Calculated properties

Calculations on MgLa₂O₄ (I4/mmm) with HSE06 yield a computed smallest valence-to-conduction band gap at the same k-point of 4.035 eV. With GFN1-xTB (tight binding), we obtain for NbW2MoSe8 (Pmm2) (-1.5% biaxial strain in the (010) plane) a mean atomic volume of 18 Å³/atom. With MS2, we obtain for a sheet of Ta2Se3S (remark: doubtful) a work function of 5.7 eV. Calculations on Ta3NbO10 (Pm) (+1.5% shear strain between [100] and [001]) with PBE (remark: doubtful: the differences between the cells may be largely numerical noise or rounding) yield a hole effective mass (harmonic mean over directions) of 2.136 mₑ. Calculations on Tl₂TeI₆ (Fm3̄m) with HSE06@PBE yield a computed smallest valence-to-conduction band gap at the same k-point of 2.080 eV. Experimentally, Tl2TeI6 (P21/c) has an optical gap of 1.47 eV (optical). With PET-OMat-S (machine-learned potential), we obtain for CuCoPtNi (Pmmm) a lowest optical phonon frequency at Γ (imaginary shown as negative) of 127.8 cm^-1. Calculations on ordered Mg₀.₄Hg₀.₆Te (Imm2) (shear strain of +2.25% between the [100] and [010] directions) with PBEsol yield an average electron effective mass of 0.04 mₑ. With PBE+D3(BJ), we obtain for W₃MoS₆Te₂ (Pm) ((001) plane strained biaxially by +0.75%) a mean atomic volume of 20 Å³/atom. Calculations on Ba₂MnO₃F (P4/nmm) with PBE+U yield a computed band gap on the k-point mesh, which may exceed the true gap (0 if below 0.1 eV) of 0.00 eV. With r2SCAN, we obtain for MgAl₂NbO₆ (R32) an E_form of -2.8 eV atom⁻¹. With PET-OMat-S+D3(BJ) (machine-learned potential), we obtain for InScAlN₃ (P2₁) a compression modulus of 152 GPa. With PET-MAD-S 1.6 (machine-learned potential), we obtain for In₂Ga₂As₃Sb (Pm) an E_form of -0.3 eV atom⁻¹. Calculations on Cu₂Al₃ (Immm) (+1.6% uniaxial deformation along [100]) with PW91 yield a density of states N(E) averaged over approximately E_F ± 0.2 eV of 0.347 states/eV per atom. Calculations on InGa₂P₃ (P3m1) (under 8 GPa) with PBE yield a hole effective mass (harmonic mean over directions) of 0.240 mₑ. With r2SCAN, we obtain for rock salt calcium monotelluride (+2% axial strain along [001] at fixed cross-section) a lowest optical phonon frequency at Γ (imaginary shown as negative) of 135.4 cm^-1. Calculations on PbSiBr₆ (C2) with PBE+D3(BJ) (remark: doubtful) yield an average electron effective mass of 1.51 mₑ. With PBE+D3(BJ), we obtain for Hg2BeS2Se (I-4m2) an E_form of -0.4 eV atom⁻¹. Calculations on a sheet of lead monoxide (PbO) (uniaxially strained by +2% along a shortest lattice vector, transverse dimensions unchanged) with rev-vdW-DF2 yield a lowest optical phonon frequency at Γ (imaginary shown as negative) of -48.66 cm^-1. With revPBE, we obtain for rock salt lead(II) selenide (Fm3̄m) a polycrystalline longitudinal elastic wave velocity v_l of 3.172 km s⁻¹, a speed of sound (shear waves, polycrystal) of 1.833 km s⁻¹ and a Debye temperature from elastic wave velocities of 193.4 K. As measured, PbSe (Fm-3m) has a longitudinal speed of sound of 3200 m/s, or 3.2 km/s (300 K, ultrasonic pulse-echo), a transverse speed of sound of 1750 m/s, or 1.75 km/s (300 K, ultrasonic pulse-echo) and a Debye temperature of 156 K (0 K). Calculations on Ti₅CN₄ (I4/m) with MACE-MPA-0 (machine-learned potential) yield an elastic tensor component C44 of 179.3 GPa, a Hill-averaged Poisson ratio of 0.210, a polycrystalline longitudinal elastic wave velocity v_l of 10.03 km s⁻¹, a speed of sound (shear waves, polycrystal) of 6.073 km s⁻¹ and a Debye temperature from elastic wave velocities of 940.4 K. As measured, Ti5CN4 (alloy, Fm-3m) has a Poisson's ratio of 0.212 (298 K, sound velocity). Calculations on a sheet of NaGaI₄ (lattice parameters set to NaAlI₄ values) with RPBE yield an EA of 5.0 eV. With PBE+D3(BJ), we obtain for ordered WS₁.₇₅Se₀.₂₅ (P3m1) ((0001) plane strained biaxially by +1%) a mean atomic volume of 18 Å³/atom. Calculations on ZrGeSi4N8 (Pm) with SevenNet-l3i5+D3(BJ) (machine-learned potential) yield a mean atomic volume of 12 Å³/atom. With PBE, we obtain for trisodium phosphide (Na₃P) (Fm3̄m) (lattice parameters set to Na₃As values) (remark: without LO-TO splitting) a highest-frequency Γ mode without LO–TO splitting of 175 cm^-1.